Calculated properties

| crystal | symmetry | system | theory | remark | result | experiment |
|---|---|---|---|---|---|---|
| cubic PbTiO₃ | - | - | GLLB-SC | - | calculated band gap E_g 3.1 eV | - |
| BaCl₂ | Pnma, No. 62 | in the BaBr₂ lattice | HSE06@PBE | - | calculated band gap E_g 6.5 eV | - |
| defect chalcopyrite ZnGa₂S₄ | - | under biaxial strain of +1% in the (001) plane | PBE | - | electron effective mass m* 0.22 mₑ | - |
| VFeP | Pnma, No. 62 | - | PBE | - | formation energy from the elements -0.8 eV per atom | - |
| AlB₃N₃As | Pmm2, No. 25 | - | r2SCAN+D3(BJ) | doubtful | harmonic mean of the directional hole effective masses 0.375 mₑ | - |
| α-LiSiNO | - | -1.2% axial strain in the [010] direction | PBE | - | atomic volume 10 A^3/atom | - |
| Ag₃Sb | Pmm2, No. 25 | - | AM05 | - | near-Fermi-level density of states (DOS, window half-width ≈ 0.2 eV) 0.277 states/eV per atom; average band velocity magnitude at E_F 9.329 10⁵ m/s | - |
| Mo₂S₃Se | P3m1, No. 156 | - | vdW-DF-cx | - | formation energy from the elements -1.0 eV per atom | - |
| AlB₃N₄ | P6̄m2, No. 187 | under 0.5 GPa | PBE+D3(BJ) | doubtful | cell length c 13.20 angstrom | - |
| Ca2NH | P-6m2 | at 6 GPa | r2SCAN | - | atomic volume 16 A^3/atom | Ca2NH (Fd-3m) at ambient pressure: volume 16.28 Å³/atom (293 K, diffraction) |
| NaYAsBr | P4/mmm, No. 123 | (001) in-plane biaxial strain of -3%, no out-of-plane cell relaxation | PBEsol | - | lowest zone-centre optic mode frequency (negative when imaginary) 63.71 cm⁻¹ | - |
| Ba₂SrTi₃O₉ | Cm, No. 8 | - | PBEsol | doubtful: it includes the strain energy of another functional's geometry | formation energy from the elements -3.2 eV per atom | - |